DFT results

Crystal & Symmetry & Case & experimental value & Method & Remark & Result \\
\hline
Mo$_3$NaS$_3$ & P6$_3$/m & substitutional Cd on the Na site, on 1 of 4 sublattice sites & - & DFT (LDA) & doubtful: it includes the strain energy of another functional's geometry & substitution energy 2.13 eV \\
alpha-ScHO$_2$ & Pnma & - & - & DFT-PBE & - & volume 10.1 Å³ per atom \\
Ga$_3$Fe & P4$_2$/mnm & substitutional Mn on the Fe site, doped with 12.5% manganese & - & DFT (LDA) & - & net spin moment of the cell 1 μB; largest spin moment on one atom 0.980 μB \\
GaInSeTe & - & 2D sheet & - & DFT-PBE & doubtful & electron affinity 4.32 eV \\
AlSc$_2$Y$_2$N$_5$ & Cm & substitutional Pb on the Sc site (site 1 of 2), doped with 25% lead & - & DFT (r2SCAN) & - & net spin moment of the cell 1 μB; largest spin moment on one atom 0.176 μB \\
VTiO$_4$ & Cmmm & (010) surface plane, 6.6 Å slab & - & DFT-PBE & - & largest spin moment on one atom 0.749 μB \\
Sn$_2$GeSi & R3m & (11$\bar{2}$0) surface plane, hydrogen-terminated film, 4.2 Å thick & - & DFT-PBEsol & - & surface energy relative to the bulk and H2 molecules 0.219 J/m² \\
Al$_3$Cu$_2$ & C2/m & (010) surface plane, 8.7 Å slab & - & DFT (r2SCAN) & - & work function 4.21 eV \\
α-Fe & - & (110) surface plane, 17.7 Å slab & work function = 5.12 eV ((110) face) & DFT-PBE & - & work function 4.81 eV \\
HfZrSi2O8 & I-4 & Cl substituting for O (site 1 of 2), 1 in 16 & - & DFT (r2SCAN) & - & net spin moment of the cell 1 μB; largest spin moment on one atom 0.612 μB \\
GaSc$_5$N$_6$ & P$\bar{3}$m1 & substitutional Hf on the Sc site (site 3 of 3), on 1 of 20 sublattice sites & - & DFT (r2SCAN) & doubtful & substitution energy -0.31 eV \\
AlGaN$_2$ & R3m & (11$\bar{2}$0) surface plane, 4.7 Å slab & - & DFT (LDA) & doubtful: it includes the strain energy of another functional's geometry & surface energy 2.42 J/m² \\
Cd$_2$SeS & P4/mmm & - & - & r²SCAN+D4 & - & volume 21.5 Å³ per atom \\
monoclinic WP$_2$ & - & (100) surface plane, 3.7 Å slab & - & AM05 & doubtful: it includes the strain energy of another functional's geometry & surface energy 1.78 J/m² \\
LiFeN & P63mc & - & - & DFT-PBEsol & doubtful: the gap is so narrow that the bands may be crossed or inverted & calculated band gap 0.13 eV \\
SnO$_2$ & P3$_1$21 & (0001) surface plane, 10.4 Å slab & SnO2 (rutile, P42/mnm): ionisation energy = 8.5 eV & DFT-PBEsol & - & ionization potential 7.35 eV \\